Simulation summary

Ta3Nb3In2 in I4mm by DFT-PBEsol → density of electronic states g(E) within roughly 0.4 eV on either side of the Fermi level 0.628 states/eV per atom, isotropic shear modulus μ (Hill approximation) 71.50 GPa, aggregate Young's modulus Y (VRH) 187.1 GPa, frequency of the highest optical mode at Γ in the computed cell 211.5 cm^-1, mixing energy relative to Ta3In and Nb3In in the P4/mmm structure -9.412 meV per atom, ν (Hill average) 0.308
Ra2TeH2 in I4/mmm, (101) surface, 8.5 Å film by HSEsol → E_vac − E_CBM 0.69 eV
ZrTi2C3(110) surface in I4/mmm, d_slab = 6.7 Å by hybrid DFT (HSE06) → density of electronic states g(E) within roughly 0.2 eV on either side of the Fermi level 0.129 states/eV per atom
Ba4CaF10(101) surface in I4/m, d_slab = 10.2 Å by DFT-PBEsol → surface energy per unit area 0.53 J/m2
Sr3GeO in Pnma, substitutional Si on the Ge site (Si(Ge)), substituted fraction x = 1/8 by hybrid DFT (HSE06) → calculated width of the largest electronic gap close to EF 0.734 eV, calculated E_gap (HOMO-LUMO) 0.734 eV
NaLiZnO2(100) surface in C2/m, d_slab = 5.3 Å by hybrid DFT (HSE06) → calculated E_gap 3.36 eV
Mg3PdGa2Al3(10-10) surface in P-62m, d_slab = 5.9 Å by DFT (r2SCAN) → surface energy per unit area 1.05 J/m2
HfCo4Ag in F-43m, neutral interstitial N (N(i)), 24-atom simulation cell by DFT (r2SCAN) → maximum displacement of a host atom from its unrelaxed position 0.332 angstrom
CuTiGe in P63mc by DFT (r2SCAN) → density of electronic states g(E) within roughly 0.4 eV on either side of the Fermi level 0.470 states/eV per atom
BaScAuTe3(001) surface in P21/m, d_slab = 9.6 Å by DFT (LDA) → E_vac − E_CBM 4.31 eV
Ca2Cr3O8(110) surface in C2/m, d_slab = 5.1 Å by PBEsol+DMFT → largest persistent d-electron local moment in the paramagnet 2.860 Bohr magnetons, largest instantaneous d-shell magnetic moment 3.023 Bohr magnetons
PdPtNi2Ge2 in P21/m by N12 → density of electronic states g(E) within roughly 0.4 eV on either side of the Fermi level 0.246 states/eV per atom
Y8ZnAl2 in C2/m by r2SCAN+SOC → density of electronic states g(E) within roughly 0.4 eV on either side of the Fermi level 0.962 states/eV per atom
HfNi2Si2 in I4/mmm, substitutional Cd on the Ni site (Cd(Ni)), substituted fraction x = 1/10 by DFT-PBEsol → substitution energy 2.84 eV
NaBa3RuO6 in R-3c, substitutional Co on the Ru site (Co(Ru)), substituted fraction x = 1/4 by DFT (r2SCAN) (remark: not the ground state) → M_tot per cell 11 Bohr magnetons, largest on-site spin moment 1.769 Bohr magnetons
monoclinic V6C5 in C2/m, (110) surface, 12.5 Å film by vdW-DF2 (remark: doubtful: it includes the strain energy of another functional's geometry) → surface energy per unit area 2.43 J/m2
Ti2Ni in I4/mcm, neutral Ni vacancy, 24-atom cell, Ni-rich by hybrid DFT (HSE06) (remark: doubtful: it includes the strain energy of another functional's geometry) → formation enthalpy 2.09 eV
MgS in Cm by hybrid DFT (HSE06) → cell volume per atom 22.6 A^3/atom [expt.: MgS (Fm-3m): volume = 17.61 Å³/atom (diffraction)]
WIr3 in Pm-3m, neutral O interstitial, 32-atom cell by hybrid DFT (HSE06) → density of electronic states g(E) within roughly 0.4 eV on either side of the Fermi level 0.493 states/eV per atom
Ta3B2 in P4/mbm, substitutional Sc on the Ta site (Sc(Ta)) (12-fold site), substituted fraction x = 1/18 by BLYP (remark: doubtful: it includes the strain energy of another functional's geometry) → substitution energy 0.90 eV
MnFeB3 in Cmcm, (001) surface, 5.9 Å film by DFT-PBEsol → electron work function 5.53 eV
La7RuPt4 in Cm, neutral Pt on the La site (Pt(La)) (site 6 of 7), 36-atom supercell, referenced to the pure elements by hybrid DFT (HSE06) (remark: doubtful: it includes the strain energy of another functional's geometry) → formation enthalpy 1.26 eV
NbPdGe in P-62m, neutral Ge on the Pd site (Ge(Pd)), 27-atom simulation cell by DFT (r2SCAN) → density of electronic states g(E) within roughly 0.4 eV on either side of the Fermi level 0.604 states/eV per atom
TiCuAl6 in P4/mmm, substitutional Mg on the Ti site (Mg(Ti)), substituted fraction x = 1/4 by DFT (r2SCAN) → substitution energy 1.52 eV
Zr3NO(0001) surface in R-3, d_slab = 10.4 Å by SOGGA (remark: doubtful: it includes the strain energy of another functional's geometry) → surface energy per unit area 1.87 J/m2
Y4O in Pm-3m, Hf substituting for Y (12-fold site), 1 in 32 by rev-vdW-DF2 → density of electronic states g(E) within roughly 0.4 eV on either side of the Fermi level 1.170 states/eV per atom
Mg4IrPdIn2 in P-6m2 by vdW-DF-cx → density of electronic states g(E) within roughly 0.4 eV on either side of the Fermi level 0.438 states/eV per atom
Cd4SnSe5(100) surface in I4/mmm, d_slab = 8.1 Å by DFT (r2SCAN) → E_vac − E_CBM 4.05 eV
KCr3S5 in C2/m by DFT (r2SCAN) (remark: not the ground state) → lattice parameter a 19.39 angstrom, unit-cell edge length b 3.523 angstrom, c 12.20 angstrom
PdZrMoSe6 in Cm, sheet, 2 layers by r2SCAN+D3(BJ) (remark: doubtful) → electron work function 5.66 eV
Nb2V3W3 in Cmmm by HISS → density of electronic states g(E) within roughly 0.4 eV on either side of the Fermi level 0.759 states/eV per atom, isotropic shear modulus μ (Hill approximation) 37.67 GPa, aggregate Young's modulus Y (VRH) 107.3 GPa, mixing energy relative to V5W3 and Nb5W3 in the Cmmm structure 48.41 meV per atom, ν (Hill average) 0.424, isotropic aggregate VP 4.858 km/s
VIr2Zn(110) surface in P4/mmm, d_slab = 9.9 Å by DFT-PBEsol → surface energy per unit area 2.68 J/m2